Compound; Space group; Functional; Remark; Result; experiment
Cr₂Li₃O₅; #1; r2SCAN+U; -; volume 8.5 Å³/atom; -
Bi₄Sm; #125; r2SCAN+rVV10; 4f moments left out; net magnetization 0.00 Bohr magnetons per atom; -
Au2Be; I4/mmm; r2SCAN meta-GGA; -; "mass density 15.55 g cm⁻³; energy relative to competing phases -6 meV/atom; cohesive energy per atom 3.67 eV per atom; N(E_F) 0.23 per eV per atom"; -
Rb2CdO2; Ibam; r2SCAN meta-GGA; -; net magnetization 0.00 Bohr magnetons per atom; -
BrCl₃I₃P; #11; r2SCAN+D4; -; net magnetization 0.00 Bohr magnetons per atom; -
MnSb₂Se₄; #12; r2SCAN+rVV10; -; "maximum atomic magnetic moment μ_max 4.36 μB; saturation magnetization 0.00 T; min(E_non-FM) − E_FM -13 meV per magnetic atom"; -
Cs₂F₆GaLi; #164; r2SCAN+rVV10; -; volume 16.4 Å³/atom; volume 17.20 Å³/atom (diffraction)
BiFSrZn; #129; r2SCAN meta-GGA; -; net magnetization 0.00 Bohr magnetons per atom; -